Pt₂Pd₂Se₆TeS (space group P1, triclinic) by PET-OMat-S (machine-learned potential) (remark: doubtful: it includes the strain energy of another functional's geometry) → E_form -0.26 eV per atom
ScAlO3 (space group R-3) by WC (remark: doubtful: it includes the strain energy of another functional's geometry) → E_form -3.31 eV per atom
Zr₄Co₄Bi₃Sb (space group P4̄3m, cubic) by PBEsol → E_form -0.58 eV per atom
3R-molybdenum(IV) telluride (space group R3m, rhombohedral) by rev-vdW-DF2 → E_form -0.22 eV per atom [observed: MoTe2 (P21/m): formation enthalpy -84 kJ/mol (powder, 298.15 K, quoted from O'Hare and Hope)]
Ga₄Al₂P₃As₃ (space group Cm, monoclinic) by PBEsol (remark: doubtful: it includes the strain energy of another functional's geometry) → E_form -0.38 eV per atom
Ba2CdAs2 (space group Cmc21) by r2SCAN (remark: doubtful: it includes the strain energy of another functional's geometry) → E_form -1.16 eV per atom
Ru2Al3 (space group I4/mmm) by BLYP → E_form -0.70 eV per atom
NbSnPtSe₆, freestanding sheet by LDA (remark: doubtful: it includes the strain energy of another functional's geometry) → E_form -0.40 eV per atom
Sn₃GeC₄, freestanding sheet by SevenNet-0 (machine-learned potential) → E_form 1.39 eV per atom
CuCdSn₂O₆ (space group R3, rhombohedral) by PBEsol → E_form -1.32 eV per atom
Sn₂GeSiO₈ (space group Cmm2, orthorhombic) by SCAN (remark: doubtful: it includes the strain energy of another functional's geometry) → E_form -2.09 eV per atom
Pb2Si3C5 (space group C2) by PET-OMat-S (machine-learned potential) → E_form 0.49 eV per atom
NaMoO₂ (space group R3̄m, rhombohedral) by PBE (remark: doubtful: it includes the strain energy of another functional's geometry) → E_form -1.61 eV per atom
W₃MoSe₈ (space group Pm, monoclinic) by PET-OMAD-S (machine-learned potential) (remark: doubtful: it includes the strain energy of another functional's geometry) → E_form -0.50 eV per atom
CuInTe₂ (copper indium ditelluride) (space group I4̄2d, tetragonal) by optB86b-vdW (remark: doubtful: it includes the strain energy of another functional's geometry) → E_form -0.21 eV per atom [observed: formation enthalpy -107.1 kJ/mol]
GeSb₂Te₄ (GST-124) (space group R3̄m, rhombohedral) by r2SCAN → E_form 0.05 eV per atom [observed: formation enthalpy -79.14 kJ/mol (layered tetradymite-like, 298 K, silver-saturated, extrapolated from 455-505 K, EMF of galvanic cells)]
HfZr₃N₄ (space group Cmmm, orthorhombic) by PBEsol (remark: doubtful: it includes the strain energy of another functional's geometry) → E_form -1.97 eV per atom
Mo₃CP₂ (space group R32, rhombohedral) by r2SCAN (remark: doubtful: it includes the strain energy of another functional's geometry) → E_form -0.35 eV per atom
In₂PAs (space group P3m1, trigonal) by PET-OMat-S (machine-learned potential) → E_form -0.22 eV per atom
layered lithium niobite by PBEsol → E_form -2.51 eV per atom
CoPt (space group C2/m, monoclinic) by PBEsol → E_form -0.05 eV per atom [observed: CoPt (P4/mmm): formation enthalpy -25 kJ/mol (thermochemical compilation)]
Al₂PAs (space group R3m, rhombohedral) by revPBE (remark: doubtful: it includes the strain energy of another functional's geometry) → E_form -0.55 eV per atom
Na₄SiO₄ (tetrasodium silicate) (space group P1̄, triclinic) by PBEsol → E_form -2.09 eV per atom [observed: formation enthalpy -2083 kJ/mol (298 K)]
ScNbSi2 (space group Pmn21) by LDA (remark: doubtful: it includes the strain energy of another functional's geometry) → E_form -0.80 eV per atom
In₂AlP₂Sb (space group Imm2, orthorhombic) by r2SCAN (remark: doubtful: it includes the strain energy of another functional's geometry) → E_form -0.34 eV per atom
TiGeSi (space group C2/c, monoclinic) by PBEsol → E_form -0.58 eV per atom
cubic titanium(II) hydride by optB88-vdW → E_form -0.52 eV per atom [observed: formation enthalpy -130.3 kJ/mol (reaction calorimetry with H2 gas at 323 K)]
Al₂InGa₉Se₃S₉ (space group P31m, trigonal) by PBE+D3(BJ) → E_form -0.71 eV per atom
ZnCdV₂O₇ (space group C2, monoclinic) by r2SCAN (remark: doubtful: it includes the strain energy of another functional's geometry) → E_form -2.16 eV per atom
Y₃BiO₄Cl₄, freestanding sheet by PBEsol → E_form -2.70 eV per atom
W₂MoS₅Te (space group Cm, monoclinic) by PBE (remark: doubtful: it includes the strain energy of another functional's geometry) → E_form -0.73 eV per atom
Ge₂TeSe (space group R3m, rhombohedral) by PBEsol → E_form -0.16 eV per atom